{"formula": "Rb3KCu2Sb2", "sg": "Pm", "xc": "GLLB-SC", "remark": "doubtful", "hole mass (harmonic mean over directions) [m_e]": 2.455}
{"formula": "NiTiO3", "sg": "R32", "case": "R32 order with 88% unlike pairs", "xc": "GGA-PBEsol", "remark": "not the ground state", "volume [Å³ per atom]": 9.8, "experimental value": "NiTiO3 (R-3): volume 10.08 Å³/atom (diffraction)"}
{"formula": "FeCoPt2", "sg": "P4/mmm", "xc": "DFT-LDA", "remark": "doubtful: it includes the strain energy of another functional's geometry", "energy of formation [eV per atom]": -0.12}
{"formula": "Co5Ag3", "sg": "Pmm2", "xc": "r²SCAN", "net moment [μB per atom]": 1.17}